Computed values

[PBEsol] Cd5STe4 [No. 8]: volume = 32 Å^3/atom
[LDA] TaVH [Fdd2], (010) surface, 9.1 Å film: E_vac − EF = 4.7 eV
[PBE+D3(BJ)] indium(II) telluride [No. 160]: unit cell dimension a = 4.307 angstrom, unit-cell edge length c = 25.96 angstrom, theoretical density = 5.792 g/cm^3, ⟨dNN⟩ = 2.815 angstrom, average interlayer spacing = 8.654 angstrom [experiment: InTe (tetragonal, I4/mcm): density 6.29 g/cm³]
[PBEsol] α-elemental tin, neutral lithium in an interstitial position (Li_i), 32-atom supercell, referenced to the pure elements: E_form = -0.3 eV
[r²SCAN] GaAlAsSb [No. 156], (11-20) surface, t_film = 8.4 Å (remark: doubtful: it includes the strain energy of another functional's geometry): surface formation energy = 0.5 J/m^2
[PBE+D4] InGaPAs [No. 160], (11-20) surface, t_film = 10.3 Å: calculated band gap = 0.9 eV
[PBEsol] NaCl-type holmium(III) nitride: volume = 14 Å^3/atom [experiment: volume 14.47 Å³/atom (diffraction)]
[LDA] ZrNi5 [F-43m], Co substituting for Ni (16-fold site), 1 in 20 (remark: doubtful): DOS within ~0.4 eV of EF = 1.105 states/eV per atom, spin polarization around the Fermi energy = -22.44 %, total spin moment per cell = 3.13 Bohr magnetons
[r2SCAN+rVV10] BaCo2As2 [No. 139], (101) surface, t_film = 3.7 Å (remark: doubtful): highest spin moment of any atom = 1.475 Bohr magnetons
[PBEsol] Zr3NbC4 [No. 166]: unit cell dimension a = 3.260 angstrom, unit-cell edge length c = 31.98 angstrom
[PBEsol] NbTiO4 [No. 65]: enthalpy of formation = -2.9 eV atom⁻¹
[PBEsol] indium monoantimonide-I: volume = 34 Å^3/atom [experiment: volume 33.98 Å³/atom (diffraction)]
[LDA] SnGe2Si3N8 [No. 6] (remark: doubtful: it includes the strain energy of another functional's geometry): enthalpy of formation = -0.7 eV atom⁻¹
[r2SCAN+D3(BJ)] Sb6Se2Te7 [No. 12], sheet, N = 2 layers: calculated band gap = 0.6 eV
[PBEsol] luzonite AlGa3As4 [P-43m]: G_Hill = 41.17 GPa, VRH Young's modulus = 103.6 GPa, energy relative to the composition-weighted average of AlAs and GaAs in their F-43m forms = 2.479 meV/atom, VRH Poisson's ratio = 0.258, empirically estimated Vickers hardness = 6.216 GPa, longitudinal sound velocity vl (polycrystalline) = 5.112 km s⁻¹
[PBE] HfZrSi2 [No. 31], neutral hafnium vacancy (VHf), simulation box of 32 atoms: DOS within ~0.4 eV of EF = 0.375 states/eV per atom
[PBEsol] NbMoAl10 [No. 148], neutral aluminum antisite on the molybdenum site (AlMo), 48-atom supercell, referenced to the pure elements (remark: doubtful: it includes the strain energy of another functional's geometry): E_form = 2.2 eV
[PBE+D3(BJ)] Ga4TeSe3 [No. 8]: hole effective mass (harmonic mean over directions) = 0.181 m₀
[WC] GaSe, neutral Se vacancy in a sheet, 36-atom cell: ionization potential (IP) = 5.4 eV
[PBE] GeSi3O8 [No. 65], antimony-on-silicon substitution (SbSi) (site 1 of 2), 1/6 substitution: calculated largest Eg near the Fermi energy = 1.741 eV, calculated energy separation between the highest filled and lowest empty states = 0.000 eV
[MACE-MPA-0 (machine-learned potential)] orthorhombic ruthenium diboride: volume = 9 Å^3/atom [experiment: volume 8.97 Å³/atom (diffraction)]
[r²SCAN] AuTlSe2 [No. 119], (100) surface, t_film = 9.1 Å: calculated band gap = 0.0 eV
[WC] Fe2PtNi [No. 47], (110) surface, t_film = 8.5 Å: DOS within ~0.2 eV of EF = 0.873 states/eV per atom, spin polarization around the Fermi energy = -55.81 %, highest spin moment of any atom = 2.853 Bohr magnetons
[r²SCAN] NiW [P4/mmm], (110) surface, 5.6 Å film (remark: doubtful): DOS within ~0.2 eV of EF = 0.911 states/eV per atom
[HSE06] Hf2PS2Cl, sheet (remark: doubtful): ionization potential (IP) = 5.7 eV
[PBEsol] PbCdSSe [No. 160], (11-20) surface, t_film = 6.1 Å: calculated minimum vertical band gap = 2.071 eV
[GFN1-xTB (tight binding)] AlB7N8 [Cm]: calculated largest Eg near the Fermi energy = 4.145 eV, calculated energy separation between the highest filled and lowest empty states = 4.145 eV
[PBEsol] SiGe3O8 [No. 1]: highest zone-center phonon frequency of the computed cell = 1031 cm⁻¹, energy relative to the composition-weighted average of SiO2 and GeO2 in their P1 forms = 12.94 meV/atom
[LDA] CaCdBr4 [No. 12], sheet, N = 2 layers: electron affinity (EA) = 4.5 eV
[PBEsol] Pb2SSe [No. 129], (100) surface, t_film = 8.6 Å: surface formation energy = 0.3 J/m^2
[PBE] Li6ZnO4 [No. 137], neutral zinc antisite on the lithium site (ZnLi) (site 2 of 2), 44-atom supercell, referenced to the pure elements: E_form = 3.5 eV
[PBE] Cu2SnBi [No. 187], indium-on-tin substitution (InSn), 1/8 substitution: unit cell dimension a = 4.318 angstrom, unit-cell edge length c = 5.151 angstrom, average distance from the dopant site to its 6 nearest neighbors = 2.810 angstrom, per-atom volume change ΔV/V0 = -0.107 %